Calculated properties

At the PBEsol level, a (10-10) slab of trigonal diiron silicide in P-3m1, No. 164 (13.5 Å film) shows an electronic DOS in a window of about ±0.2 eV centered on the Fermi energy of 0.723 states/eV per atom, a spin polarisation near the Fermi level of 9.02 % and a largest atomic spin magnetic moment of 2.500 Bohr magnetons.

At the PBE level, a 2D form of tetragonal Fe2SSe in P4mm, No. 99 (5 layers) (remark: doubtful) shows a calculated E_gap of 0.00 eV.

According to LDA, monoclinic Ga2In3N8Y3 in Cm, No. 8 has an atomic volume of 12.3 Å³/atom.

At the HSE06 level, a (110) slab of β-mercury sulfide (22.9 Å film) shows a calculated lowest direct bandgap of 0.852 eV. In the lab, HgS (F-43m) shows an optical gap of 0.54 eV (film, absorption edge from transmission and reflection).

At the PBEsol level, a (010) slab of monoclinic antimony phosphate in P21/m, No. 11 (18.2 Å film) shows a valence band maximum below the vacuum level of 6.79 eV.

According to PBEsol, the (11-20) surface of TlGaPAs in P3m1 (4.1 Å film) has an electron affinity (EA) of 3.83 eV.

According to PET-OMat-S (machine-learned potential), a (100) slab of tetragonal Cu2S2Sr in I4/mmm, No. 139 (11.2 Å film) has a surface energy σ of 0.77 J/m2.

According to PBEsol, Ge substituting for In in Sc3InN4 in R-3m (1 in 4) has a substitutional energy of 0.47 eV.

At the PBEsol level, P_Ga (q = 0) (site 3 of 3) in monoclinic AlB2Ga3P6 in Pm, No. 6 (24-atom cell) (remark: doubtful) shows a net spin magnetic moment per cell of 0.148 Bohr magnetons and a largest atomic spin magnetic moment of 0.024 Bohr magnetons.

According to MACE-MPA-0 (machine-learned potential), Cu_Ru in tetragonal Al2NiRu in P4/mmm, No. 123 (1 in 8) has a substitutional energy of 0.99 eV.

According to LDA, a 2D form of monoclinic GeSSeSn in P21/m, No. 11 (2 layers) has a valence band maximum below the vacuum level of 4.94 eV.

At the PBE level, rhombohedral AlO6Pr2Ti in R-3, No. 148 shows an incompressibility of 153 GPa.

At the HSE06@PBE level, rhombohedral CdF6Li2Zn in R3, No. 146 shows a calculated width of the largest electronic gap close to EF of 6.283 eV and a calculated HOMO-LUMO energy gap ΔEHL of 6.283 eV.

At the HSE06 level, Mn_Li in tetragonal lithium hydride in I4/mmm, No. 139 (under -1% of biaxial strain in the (001) plane, 1 in 27) shows a calculated HOMO-LUMO energy gap ΔEHL of 2.261 eV.

According to MACE-MPA-0 (machine-learned potential), a (100) slab of alpha-lead dioxide (10.1 Å film) has a surface energy σ of 0.86 J/m2.

According to PBE, V_Ba (q = 0) in orthorhombic BaFe2Se3 in Cmcm, No. 63 (24-atom cell, from the pure elements) (remark: doubtful: it includes the strain energy of another functional's geometry) has a ΔEf of 3.18 eV.